NaCuC2 (P4/mmm), (110) slab, 7.9 Å thick | HLE17 | electron affinity: 3.72 eV
Eu2OI2 (Ibam), F incorporated on the O sublattice (F(O)), 1-in-6 replacement | PBEsol | lattice parameter a: 7.154 Å | b lattice parameter: 12.65 Å | lattice constant c: 6.275 Å | mean dopant-site bond length (CN = 4): 2.489 Å | ΔV/V (per-atom volumes): -0.748 %
Ag2SbTe2Se (Cmc2_1) | r²SCAN | ΔHf: -0.06 eV atom⁻¹
YbHg (Pm-3m), (110) slab, 7.8 Å thick | PBEsol (remark: doubtful) | near-Fermi-level density of states (DOS, window half-width ≈ 0.2 eV): 1.993 states/eV per atom
Au2Sn3 (P6_3/mmc), neutral Au vacancy (V(Au)), 40-atom supercell, Sn-rich conditions | LDA (remark: doubtful: it includes the strain energy of another functional's geometry) | E_form: 0.63 eV
Rh2Ge, (100) film, about 11 Å thick, with Ir for the outermost Rh | HSEsol | vacuum work function: 4.79 eV
BaGa4O7 (Pmn2_1), Al incorporated on the Ga sublattice (Al(Ga)) (site 1 of 2), 1-in-16 replacement | SevenNet-l3i5 (machine-learned potential) | ΔE_sub: -2.90 eV
barytocalcite Ba0.5Ca0.5CO3, (010) slab, 7.8 Å thick | HSE06 | ionisation energy: 6.90 eV
MgC2 (magnesium acetylide) (P4_2/mnm), In incorporated on the Mg sublattice (In(Mg)), 1-in-16 replacement | HSE06 (remark: doubtful: it includes the strain energy of another functional's geometry) | ΔE_sub: 3.44 eV
ScAlNb2O8 (Cm), neutral O vacancy (V(O)) (site 3 of 8), calculated in a cell of 36 atoms | TASK | total spin magnetic moment of the cell: 0.000 μ_B | largest local magnetic moment (spin contribution): 0.047 μ_B
Cu3Au-type Ni3Sn, Ti incorporated on the Sn sublattice (Ti(Sn)), 12.5% Ti doping | MGGAC | near-Fermi-level density of states (DOS, window half-width ≈ 0.4 eV): 0.726 states/eV per atom
ordered K0.5Na0.5Ta0.5Nb0.5O3 (Pmmm) | HSE06 | calculated VBM–CBM gap: 3.22 eV
ordered Ba0.5Sr0.5Se0.75Te0.25 (I4/mmm) | LDA (remark: doubtful: it includes the strain energy of another functional's geometry) | ΔHf: -1.94 eV atom⁻¹
Ta3Mo2 (R-3m), V substituting for Ta (next to 7 Mo and 7 Ta), 1 in 21 | HSE06 | near-Fermi-level density of states (DOS, window half-width ≈ 0.4 eV): 0.637 states/eV per atom
Mg6ZnGa (I4/mmm), Li incorporated on the Ga sublattice (Li(Ga)), 1-in-5 replacement | r²SCAN | ΔV/V (per-atom volumes): -0.011 %
FeRh5Ga4 (P4/mmm), (101) slab, 11.7 Å thick | r²SCAN+rVV10 (remark: doubtful: it includes the strain energy of another functional's geometry) | E_surf: 2.51 J m⁻²
MnFePtNi3 (P4mm), (110) slab, 7.4 Å thick | r²SCAN | magnetic moment: 1.55 μB per atom
Pt3AuZn2 (P4/mmm), neutral interstitial O (O(i)), 24-atom supercell, elemental reference states | r²SCAN | E_form: 2.07 eV
KIBr2 (R-3m), neutral Br vacancy, 28-atom cell | RS-DDH (remark: doubtful) | calculated largest gap near EF: 3.159 eV
ZrPt2Si2 (P4/nmm) | r²SCAN | lattice parameter a: 3.902 Å | lattice constant c: 10.60 Å | crystal density: 11.06 g/cm^3 | mean nearest-neighbour distance: 2.496 Å | shortest interatomic contact: 2.338 Å
γ′-gallium(II) selenide, 2D form, 1-layer | rev-vdW-DF2 | calculated minimum direct band gap: 1.871 eV; vs measured: bulk GaSe (2H epsilon layered hexagonal, P-6m2): smallest direct gap = 2.02 eV (300 K, optical absorption)
RuCuO4 (P2_1/c) | r²SCAN | calculated VBM–CBM gap: 0.00 eV
UO2F2 (R-3m), sheet, 4 layers | rVV10+SOC | cleavage energy Ecl: 0.27 J m⁻²
CdFe2O4 (cadmium ferrite) (I4_1/amd) | PBEsol+SOC | calculated gap between the highest occupied and lowest unoccupied levels: 0.000 eV